Simulation summary

Crystal  Symmetry  System  Functional  Remark  Theoretical direct band gap [eV]  measured
Sb₂STe₂(010) slab  #12  4.1-Å-thick slab  PBE  doubtful: the cells may differ in a second way, such as a distortion that only some of them made, so their differences needn't come from the stated change  1.624  -
HgZrS₃(112̄0) slab  #167  13.2-Å-thick slab  PBEsol  -  0.901  -
wurtzite GaN  P63mc  (10-10) surface, 5.5 Å film  HSE06@PBE  -  3.154  bulk GaN (P63mc): band gap 3.44 eV (direct)
W₃S₄Se₂  #8  two-dimensional structure, N = 2 layers  HSE06@PBE  -  2.044  -
2H-SnS2  P-3m1  sheet, 5 layers  PBE0@PBE  -  3.165  bulk SnS2 (P-3m1): smallest direct gap 2.88 eV (optical measurement)
zinc(II) oxide(101̄0) slab  -  11.4-Å-thick slab  HSE06@PBE  -  2.499  bulk ZnO (P63mc): band gap 3.2 eV (300 K)
Mg₂CaCl₆  #12  -  r²SCAN+D3(BJ)  -  5.742  -
BiSbSeTe2  Pm  sheet, 1 layer  HSE06  -  1.474  -
CaHfO₂F₂(112̄0) slab  #160  7.3-Å-thick slab  HSE06@PBE  -  6.300  -
Pb₅S₄Te(110) slab  #87  20.1-Å-thick slab  PBE  -  0.567  -
MgV2O6  C2/m  (010) surface, 3.5 Å film  PBEsol  -  2.501  -
CdHgS2  P3m1  (11-20) surface, 8.3 Å film  PBE  -  1.373  -
rutile MgF2  P42/mnm  (001) surface, 6.2 Å film  revTPSS  -  6.502  bulk MgF2 (P42/mnm): band gap 12.4 eV (reflectance)
WSeTe  #44  two-dimensional structure, layer count 1  r²SCAN+rVV10  -  1.309  -
beta-gallium(II) sulfide  #194  two-dimensional structure, N = 3 layers  PBE  -  1.949  bulk GaS (P63/mmc): smallest direct gap 3.05 eV
ferroelectric orthorhombic zirconium dioxide(100) slab  -  13.3-Å-thick slab  HSE06  -  5.130  bulk ZrO2 (monoclinic, P21/c): smallest direct gap 5.3 eV (electron energy loss spectroscopy)
ScSbSe2Te  R3m  sheet, 1 layer  HSE06  -  1.019  -
wurtzite SnC  P63mc  (11-20) surface, 3.5 Å film, hydrogen-capped  HSE06@PBE  -  4.971  -
SnGeSe2  Pmc21  sheet, 3 layers  HSE06@PBE  -  1.150  -
t-hafnia(100) slab  -  5.4-Å-thick slab  PBEsol  -  2.558  bulk HfO2 (phase not stated): smallest direct gap 5.9 eV
Ga₂TeSe  #164  -  HSE06@PBE  -  1.016  GaTe0.5Se0.5 (alloy, monoclinic, C2/m): band gap 1.8 eV (nanostructure, photoluminescence)
ilmenite-type zinc metatitanate(0001) slab  -  13.8-Å-thick slab  HSEsol  -  4.880  bulk ZnTiO3 (R-3): band gap 3.1 eV
Zn₅S₄Te(100) slab  #119  3.9-Å-thick slab  HSE06  doubtful: the cells may differ in a second way, such as a distortion that only some of them made, so their differences needn't come from the stated change  2.751  -
Cs₃HBr₂(112̄0) slab  #187  4.9-Å-thick slab  HSE06@PBE  -  3.573  -
SnGeO₄(001) slab  #88  5.4-Å-thick slab  PBE  -  1.539  -
ZrOSe(100) slab  #129  7.3-Å-thick slab  r²SCAN  -  1.485  -
M-yttrium niobate(010) slab  -  5.5-Å-thick slab  r²SCAN+D3(BJ)-ATM  -  4.576  bulk YNbO4 (C2/c): band gap 4.1 eV (powder, absorption edge and luminescence excitation)
TaWN₂(112̄0) slab  #156  6.1-Å-thick slab  PBEsol  doubtful: the gap is so narrow that the bands may be crossed or inverted  0.113  -
titanium orthosilicate  #13  -  r²SCAN  -  3.221  -
SnSiO₄  #65  -  r²SCAN+rVV10  -  2.486  -
SnPb2S3  I4/mmm  (110) surface, 8.9 Å film  HSE06@PBE  -  1.155  -
Cu2InAlO4  P-3m1  (11-20) surface, 6.1 Å film  PBEsol  -  0.548  -